Calculated properties

We ran DFT (PBE) on Hf3Zr3RuN7 in No. 107 and found that its density is 10.23 g/cm³, its mean distance to the nearest neighbour is 2.216 Å, its lattice constant a is 3.216 Å, its lattice constant c is 31.64 Å and its mean distance from the Ru site to its 6 nearest neighbours is 2.258 Å.
We ran DFT (PBEsol) on SnGeSi12 in No. 160 (-1.5% biaxial strain in the (0001) plane) and found that its calculated band gap is 0.00 eV.
We ran HSE06@PBE on Ge3Si3N8 in No. 6 (+1.6% biaxial strain in the (010) plane, other dimensions held) and found that its calculated band gap is 4.48 eV.
Experiment gives VSi2 (P6222) a density of 4.7 g/cm³ (hexagonal) and a = 4.562, c = 6.359 Å (hexagonal, CrSi2 type). We ran DFT (PBEsol) on C40 vanadium disilicide and found that its density is 4.726 g/cm³, its mean distance to the nearest neighbour is 2.479 Å, its lattice constant a is 4.535 Å, its lattice constant c is 6.339 Å and its shortest distance from V to another atom is 2.493 Å.
We ran DFT (PBEsol) on a nanosheet of tungsten(IV) sulfide (WS2) and found that its mean in-plane Young's modulus of the sheet is 148.1 N/m.
We ran DFT (r2SCAN) on TaNbRe2 in C2/m and found that its density of states within about 0.2 eV of the Fermi level is 0.513 states/eV per atom and its mean Fermi velocity is 6.560 10⁵ m/s.
We ran rev-vdW-DF2 on Ge2ScGaS5 in P3m1 (at 6 GPa) and found that its volume is 18.2 Å³/atom.
When CdZn2SeTe2 in No. 156 is calculated with DFT (PBE), the shear modulus (Hill average) is 18.09 GPa, the Young's modulus (Hill average) is 47.50 GPa, the elastic constant C11 is 67.57 GPa, the elastic constant C12 is 29.02 GPa and the elastic constant C13 is 26.76 GPa.
We ran DFT (PBE) on Cs2AgCuO2 in No. 12 and found that its formation energy is -0.95 eV/atom.
We ran DFT (PBEsol) on In2GaAl3N3As3 in No. 8 and found that its formation energy is -0.28 eV/atom.
Experiment gives NbN (P-6m2) at ambient pressure a volume of 10.44 Å³/atom (diffraction). We ran PET-OMat-S (machine-learned potential) on WC-type niobium(III) nitride (at 12 GPa) and found that its volume is 10.7 Å³/atom.
When ScAlN2 in P4/mmm is calculated with PBEsol0, the calculated smallest direct gap is 2.421 eV.
We ran DFT (PBE) on gallium orthoniobate (GaNbO4) in No. 26 (+0.75% shear strain between [100] and [010]) and found that its calculated smallest direct gap is 2.065 eV.
Measurements on unstrained MgCu2 (Fd-3m) find a band gap of 0 eV (metallic, no gap). We ran WC on MgCu2 in I4/mmm (+3% uniaxial strain along [100]) and found that its calculated band gap is 0.00 eV.
We ran r2SCAN+rVV10 on In3GaTe2Se2 in No. 156 (-4.5% uniaxial strain along [1-100]) and found that its volume is 30.5 Å³/atom.
We ran DFT (PBE) on CsTlCl3 in Fm-3m and found that its hole mass (harmonic mean over directions) is 0.650 m_e.
When lithium hexafluorohafnate (Li2HfF6) in No. 162 is calculated with DFT (PBEsol) (remark: doubtful), the hole mass (harmonic mean over directions) is 2.179 m_e.
When a sheet of InGaSe2 (+0.75% biaxial strain in its plane) is calculated with LAK (remark: doubtful), the electron affinity is 4.50 eV.
We ran DFT-LDA on RuNb3O8 in Immm and found that its formation energy is -2.70 eV/atom.
In experiments on PbGeO3 (R-3), the volume is 17.08 Å³/atom (293 K, diffraction). When lead metagermanate (PbGeO3) in No. 8 is calculated with DFT (PBE), the volume is 16.5 Å³/atom.
We ran DFT (PBE) on a nanosheet of titanium disulphide (TiS2) and found that its ionization potential is 5.76 eV.
When Ti3TaNb4Ru8 in P4mm is calculated with DFT (PBE), the formation energy is -0.43 eV/atom.
When GeSi3C3Sn in No. 6 (at 5 GPa) is calculated with CHGNet 0.3.0 (machine-learned potential), the volume is 13.6 Å³/atom.
When HfTiSi2 in P21/m (+1% biaxial strain in the (100) plane) is calculated with DFT (PBE), the volume is 16.4 Å³/atom.